DFT results

Crystal & Space group & System & Theory & Remark & Result & observed \\
\hline
Cu2BaGeSe4 & I222, orthorhombic & - & DFT (r2SCAN) & - & computed smallest direct gap 0.415 eV & Cu2BaGeSe4 (P3121): band gap = 1.88 eV (powder) \\
α-Bi2SeO5 & Aem2 & +3% biaxial strain in the (001) plane & HSE06+D3(BJ) & - & computed band gap 4.18 eV & - \\
Lu2ZrO5 (lutetium zirconium oxide) & C2/c, monoclinic & - & hybrid DFT (HSE06) & - & mean distance from the Zr site to its 6 nearest neighbours 2.109 Å & - \\
Co3Ga2Ge & Cmmm & - & r2SCAN+rVV10 & - & formation energy -0.15 eV/atom & - \\
La5Ga & Cmmm & - & DFT (PBEsol) & doubtful: it relaxed to a cell whose proportions differ from the given one's by over 8% & density of states within about 0.2 eV of the Fermi level 1.221 states/eV per atom; shear modulus (Hill average) 16.89 GPa; Young's modulus (Hill average) 42.22 GPa; Drude plasma energy (mean over directions) 3.649 eV; resistivity times mean free path, ρλ (mean over directions) 14.54 10⁻¹⁶ Ω m²; Poisson's ratio (Hill average) 0.250 & - \\
Y4Se3S & Pm-3m & - & revTPSS & - & formation energy -1.96 eV/atom & - \\
SnSi5C6 & P3m1 & - & r2SCAN+D3(BJ) & - & volume 11.1 Å³/atom & - \\
Ag2Hf2NbPO10 & C2 & - & BLYP & doubtful: the cell and its end members may not have kept one structure & energy of mixing from AgHfPO5 and AgHfNbO5 in the C2/c structure 11.16 meV/atom & - \\
NaIrS2 (sodium iridium sulfide) & R-3m, rhombohedral & - & DFT (r2SCAN) & - & density 6.543 g/cm³; mean distance to the nearest neighbour 2.516 Å; lattice constant a 3.651 Å; lattice constant c 18.43 Å; mean distance from the Na site to its 6 nearest neighbours 2.844 Å & - \\
VNb2N3 (vanadium niobium nitride) & Cm, monoclinic & - & hybrid DFT (HSE06) & - & density of states within about 0.2 eV of the Fermi level 0.043 states/eV per atom & - \\
Ca2GeSe3 & P-3m1 & on the lattice of Ca2SnSe3 & DSH & - & computed band gap 2.41 eV & - \\
Ga2InNAs2 & Cm, monoclinic & - & DFT (PBEsol) & - & volume 19.8 Å³/atom & - \\
AgZnScSe3 & Cm & - & r2SCAN+D3(BJ) & - & volume 25.5 Å³/atom & - \\
Ti3PtB4 & Pmmm & - & DFT (PBEsol) & - & density of states within about 0.2 eV of the Fermi level 0.334 states/eV per atom; shear modulus (Hill average) 188.6 GPa; Young's modulus (Hill average) 451.4 GPa; Poisson's ratio (Hill average) 0.197; longitudinal speed of sound in a polycrystal 7.972 km/s; transverse speed of sound in a polycrystal 4.898 km/s & - \\
NaLiCd3O4 (sodium lithium cadmium oxide) & Cm, monoclinic & - & hybrid DFT (HSE06) & - & mean distance from the Na site to its 6 nearest neighbours 2.626 Å & - \\
AuInTe2 (gold indium telluride) & P1, triclinic & - & DFT (PBEsol) & - & formation energy -0.13 eV/atom & - \\